Simulation summary

monoclinic yttrium niobate, uniaxially strained by +1.5% along [001] / PBEsol / hole effective mass (harmonic mean over directions) 1.738 mₑ / E(ε) − E(0) 1.852 meV per atom / uniaxial normal stress (compression negative) 3.258 GPa
TiNbC₂ [P4/mmm], +4.5% biaxial strain parallel to (001), zero out-of-plane strain / PBE+SOC / density of states N(E) averaged over approximately EF ± 0.2 eV 0.357 states/eV per atom / average vF 6.035 10⁵ m/s
CuSbBr4 [P2/m] / GW (G₀W₀@LDA) / calculated bandgap 1.39 eV
Pb₂Cd₃S₄Se [Imm2], biaxially strained by -0.75% in the (001) plane / PET-MAD-S 1.6+D3(BJ) (machine-learned potential) / mean atomic volume 29.2 Å³/atom
SiSn [Iba2] / PET-OMAD-S (machine-learned potential) / mean atomic volume 24.2 Å³/atom
WMoO₆, sheet / r2SCAN (remark: doubtful) / conduction band minimum below the vacuum level 7.97 eV
lithium zinc antimonide [P4/nmm], biaxially strained by +1.5% in the (100) plane / PBE / E(ε) − E(0) 1.418 meV per atom
Li₃Cr₂Zn₃ [P4mm], biaxially strained by +0.5% in the (001) plane / SevenNet-l3i5 (machine-learned potential) (remark: doubtful: it relaxed to a cell whose proportions differ from the given one's by over 8%) / mean atomic volume 15.3 Å³/atom
PbGe₂SiO₈ [P3m1] / PBEsol / calculated bandgap 1.25 eV
HfAg₃ [Pm-3m] / PBE / mean atomic volume 19.1 Å³/atom
AlAsS₂Se₂ [P-4], uniaxially strained by -2% along [110] / PET-OMat-S+D3(BJ) (machine-learned potential) / mean atomic volume 26.0 Å³/atom
La₂Au₂GeIn [P3m1], uniaxially strained by +2% along [1-100] / r2SCAN / avg. transverse strain εT -0.841 %
GeSi₄C₅ [Cm], uniaxially strained by +3% along [010] / PBE / mean atomic volume 11.0 Å³/atom
wurtzite SiGe [P6₃mc] / GW (G₀W₀@LDA) / calculated min. direct gap 0.851 eV
beta-cobalt / PBE / mean atomic volume 11.0 Å³/atom; vs experiment: volume 11.13 Å³/atom (291 K, diffraction)
SnGe₂SeTe₂ [P3m1], shear strain of +5.4% between the [0001] and [1-100] directions / PET-OMat-S (machine-learned potential) / E(ε) − E(0) 5.233 meV per atom / stress in shear 1.066 GPa
Ag₆Cu₆Sn₃Sb [Pmm2], biaxially strained by -4.5% in the (001) plane / MACE-MPA-0 (machine-learned potential) / mean atomic volume 17.0 Å³/atom
CrMoN₂ [P-3m1] / PBE / crystal density 7.959 g cm⁻³ / mean nearest-neighbour distance 2.084 Å / unit-cell edge length a 5.590 Å / length of lattice vector c 5.427 Å / average distance from the Cr site to its 6 nearest neighbors 2.088 Å
ZrW₃TiC₅ [R3m], under 12 GPa / PBEsol / density of states N(E) averaged over approximately EF ± 0.2 eV 0.422 states/eV per atom
CdO, sheet / PBE / WF 4.37 eV
In₆As₅N [P31m], biaxially strained by +1.2% in the (0001) plane / PBEsol / E(ε) − E(0) 2.728 meV per atom / mean in-plane normal stress in the tension-positive convention 1.475 GPa
GeSi₁₁ [P-4m2], +3.6% biaxial strain parallel to (001), zero out-of-plane strain / LDA (remark: doubtful: the gap is so narrow that the bands may be inverted) / CBM effective mass 0.27 mₑ
CoPt₃GeSi₃ [Pm], biaxially strained by -2% in the (010) plane / vdW-DF-cx / density of states N(E) averaged over approximately EF ± 0.2 eV 0.272 states/eV per atom / E(ε) − E(0) 8.171 meV per atom / mean in-plane normal stress in the tension-positive convention -4.413 GPa
Ga₂TaNbN₄ [P3m1], P3m1-ordered, unlike-pair fraction 10% / LDA / density of states N(E) averaged over approximately EF ± 0.4 eV 0.187 states/eV per atom